Within r2SCAN, Y₂InN₃ (No. 164) (remark: doubtful) is found to have a harmonic mean of the directional hole effective masses of 0.596 m0.
K₂CuBiCl₆ (No. 225) was studied in PBEsol, where its electron effective mass m* equals 0.38 m0.
Ga₃AlN₄ (No. 156) ((0001) biaxial strain, ε = -0.5%) was studied in GLLB-SC, where its harmonic mean of the directional hole effective masses equals 0.651 m0.
Within PET-OMat-S (machine-learned potential), GeSc₂Se₂Te₂ (No. 119) ((001) biaxial strain, ε = -1%) is found to have an E(ε) − E(0) of 2.349 meV/atom and a half-trace of the in-plane stress tensor (compression negative) of -1.463 GPa.
Within PBE, TaMo3S8 (P-6m2) (remark: doubtful: it includes the strain energy of another functional's geometry) is found to have a heat of formation of -0.9 eV atom⁻¹.
When unstrained WN (phase not stated) is measured, the Young's modulus is 390 GPa (single crystal). Within PET-OMat-S (machine-learned potential), WN (No. 187) (lattice parameters set to NbN values) is found to have a VRH shear modulus G of 88.32 GPa, a polycrystalline Young's modulus (Hill) of 237.8 GPa, a C11 of 416.6 GPa, a C12 of 119.3 GPa, a C13 of 201.7 GPa and a C33 of 475.0 GPa.
In experiments on unstrained TiSe2 (P-3m1), the volume is 21.60 Å³/atom (diffraction). Within LDA, 1T-TiSe₂ ((0001) biaxial strain, ε = +3%) is found to have an atomic volume of 21 Å³/atom.
LiBiSbCl (R3m) (at 1 GPa) was studied in PBE+D3(BJ), where its harmonic mean of the directional hole effective masses equals 0.179 m0.
CoAl (No. 194) (moments aligned ferromagnetically) was studied in LDA, where its net magnetic moment μ equals 0.3 μB/atom.
Within PBEsol, In₅Sb₄Bi (No. 44) (under biaxial strain of +1.5% in the (001) plane, other dimensions fixed) is found to have an E(ε) − E(0) of 4.277 meV/atom and a half-trace of the in-plane stress tensor (compression negative) of 1.265 GPa.
Within PBEsol, a nanosheet of HfSnSe₄ is found to have a lowest zone-centre optic mode frequency (negative when imaginary) of 30.16 cm^-1.
WMoSe₃Te (No. 156) (-3% [1-100] uniaxial strain) was studied in PBE+D3(BJ), where its cell parameter a equals 3.264 Å, its length of lattice vector c equals 13.04 Å, its density equals 8.734 g/cm³, its average nearest-neighbor distance ⟨dNN⟩ equals 2.546 Å, its shortest bond length from W to its first coordination sphere equals 2.517 Å and its distance from tungsten to the furthest atom in its first coordination sphere equals 2.714 Å.
LaLuO₃ (No. 156) (+1.5% [11-20] uniaxial strain) was studied in PET-OMat-S (machine-learned potential), where its lowest zone-centre optic mode frequency (negative when imaginary) equals 92.21 cm^-1.
SrCaAl₂O₆ (No. 123) was studied in PBE, where its heat of formation equals -2.6 eV atom⁻¹.
LaYAl₂O₆ (No. 44) (shear strain of +3.6% between the [001] and [100] directions) was studied in PBEsol, where its E(ε) − E(0) equals 3.965 meV/atom and its shear stress equals 3.341 GPa.
TiHfCN (P4/mmm) was studied in PBE, where its electronic density of states near the Fermi level (within about 0.2 eV) equals 0.293 states/eV per atom and its mean Fermi velocity ⟨vF⟩ equals 6.691 10⁵ m/s.
Experiment gives Zn3InGaO6 (amorphous) an optical gap of 2.95 eV (298 K, nominal target composition, film Zn content differs, Tauc plot). Zn₃InGaO₆ (No. 160) (12 GPa) was studied in WC, where its calculated band gap equals 1.3 eV.
Within PET-MAD-S 1.6 (machine-learned potential), Ag₂FCl (No. 123) is found to have an atomic volume of 18 Å³/atom.
TlInN2 (Cm) (+3% shear strain between [001] and [010]) was studied in AM05, where its E(ε) − E(0) equals 2.102 meV/atom and its shear stress equals 1.368 GPa.
Sr₂ZrRuO₆ (No. 87) ((001) biaxial strain, ε = +3.6%) was studied in TPSS, where its calculated band gap equals 0.0 eV.
As2Sb2SeSTe4 (Imm2) was studied in PBE, where its heat of formation equals 0.0 eV atom⁻¹.
Within LDA, AlB5N3P3 (Amm2) is found to have an electron effective mass m* of 0.16 m0.
Within PBEsol, ScAlO3 (P4/mbm) is found to have a lowest zone-centre optic mode frequency (negative when imaginary) of -187.5 cm^-1.
La₂MnFeSi₂ (No. 115) was studied in LDA, where its net magnetic moment μ equals 0.3 μB/atom.